{"compound": "Bi2O5Sn2", "space_group": "P21/c", "method": "r2SCAN+rVV10", "net magnetic moment μ [μB per atom]": 0.0}
{"compound": "Hf2NiO6", "space_group": "P321", "method": "r2SCAN+U", "crystal density [g/cm^3]": 8.54, "formation energy ΔE_cp relative to the most competing phases [meV atom⁻¹]": 115}
{"compound": "iron(II) molybdate (FeMoO4)", "space_group": "P-1", "expt.": "FeMoO4 (β (MnMoO4 type, monoclinic), C2/m): density 4.368 g/cm³ (X-ray density)", "method": "r2SCAN+U", "crystal density [g/cm^3]": 5.46}
{"compound": "Cr2SiSe5", "space_group": "P-1", "method": "r2SCAN+rVV10", "remark": "the magnetic order is undecided", "net magnetic moment μ [μB per atom]": 0.8}
{"compound": "Ti2W3Pt", "space_group": "P4/mmm", "method": "r2SCAN", "crystal density [g/cm^3]": 14.84, "formation energy ΔE_cp relative to the most competing phases [meV atom⁻¹]": 18, "cohesive energy [eV/atom]": 6.89, "density of states at the Fermi level [per eV per atom]": 0.57}
{"compound": "Al3Si", "space_group": "P2/c", "method": "r2SCAN", "crystal density [g/cm^3]": 2.61, "formation energy ΔE_cp relative to the most competing phases [meV atom⁻¹]": 87, "cohesive energy [eV/atom]": 3.77, "density of states at the Fermi level [per eV per atom]": 0.33}
{"compound": "ordered Ba0.75Ca0.25O", "space_group": "Amm2", "method": "r2SCAN", "net magnetic moment μ [μB per atom]": 0.0}
{"compound": "Zn2In2S5", "space_group": "R3m", "system": "(11-20) surface", "method": "r2SCAN+rVV10", "specific surface energy [J/m^2]": 0.6}
{"compound": "Sc5Nb3Fe6Be9Al", "space_group": "R3m", "method": "PBEsol", "incompressibility [GPa]": 139}
{"compound": "CuFeNbO6", "space_group": "P222", "method": "r2SCAN+U", "ΔH_f [eV/atom]": -1.7}
{"compound": "GaHf2InMn6Zr2", "space_group": "P-3m1", "method": "r2SCAN", "incompressibility [GPa]": 90}
{"compound": "HfP2Se7", "space_group": "Fmmm", "method": "r2SCAN+rVV10", "net magnetic moment μ [μB per atom]": 0.0}
{"compound": "O3SScTa", "space_group": "P-1", "method": "r2SCAN+rVV10", "formation energy ΔE_cp relative to the most competing phases [meV atom⁻¹]": 59}
{"compound": "CCuFe", "space_group": "P-1", "method": "r2SCAN", "crystal density [g/cm^3]": 6.53, "formation energy ΔE_cp relative to the most competing phases [meV atom⁻¹]": 65, "cohesive energy [eV/atom]": 5.33, "density of states at the Fermi level [per eV per atom]": 0.36}
{"compound": "OS3V2", "space_group": "Pm", "method": "r2SCAN+rVV10", "crystal density [g/cm^3]": 3.84, "formation energy ΔE_cp relative to the most competing phases [meV atom⁻¹]": 52, "cohesive energy [eV/atom]": 5.08, "density of states at the Fermi level [per eV per atom]": 0.16}
{"compound": "ReMn", "space_group": "Pmc21", "system": "double counting: fixed, bands: r2scan, kelvin: 600", "method": "r2SCAN+DMFT at 600 K with a fixed double counting, paramagnetic", "energy gap from paramagnetic DMFT [eV]": 0.0, "largest long-lived local moment along one axis in paramagnetic DMFT [μ_B]": 1.93, "max. local √⟨m_z²⟩ (DMFT) [μ_B]": 2.66}
{"compound": "ytterbium (Yb)", "space_group": "Fm-3m", "expt.": "volume 41.28 Å³/atom (diffraction)", "method": "r2SCAN", "V/N [Å³ per atom]": 35}
{"compound": "Co2N3ScSr2", "space_group": "P2/m", "method": "r2SCAN", "formation energy ΔE_cp relative to the most competing phases [meV atom⁻¹]": 95}
{"compound": "GaNiS4Sb", "space_group": "P4122", "method": "r2SCAN+rVV10", "largest local moment [μ_B]": 1.41, "spontaneous magnetization [T]": 0.00, "min(E_non-FM) − E_FM [meV per magnetic atom]": -22}
{"compound": "CaIr3", "space_group": "P-3m1", "method": "r2SCAN", "crystal density [g/cm^3]": 14.86, "formation energy ΔE_cp relative to the most competing phases [meV atom⁻¹]": 63, "cohesive energy [eV/atom]": 6.21, "density of states at the Fermi level [per eV per atom]": 0.82}
{"compound": "AlAu2P3S12", "space_group": "P-42m", "method": "rev-vdW-DF2", "V/N [Å³ per atom]": 27}
{"compound": "kieserite-type FeSO4·H2O", "system": "start: r²SCAN", "method": "spin-polarised G0W0@r2SCAN (with r2SCAN+U's spin-orbit coupling added)", "r2SCAN+G0W0 band gap with SOC [eV]": 4.97, "CBM spin splitting (G0W0+SOC, r²SCAN starting point) [eV]": 0.00, "onset of unoccupied d states measured from the conduction band bottom (G0W0+SOC, r2SCAN starting point) [eV]": 0.00}
{"compound": "P2Te3", "space_group": "P2/m", "system": "no spin", "method": "r2SCAN+rVV10", "crystal density [g/cm^3]": 5.27, "cohesive energy [eV/atom]": 2.84, "density of states at the Fermi level [per eV per atom]": 0.266}
{"compound": "Mn3O2Se", "space_group": "C2/c", "system": "(110) surface plane", "method": "r2SCAN", "specific surface energy [J/m^2]": 0.3}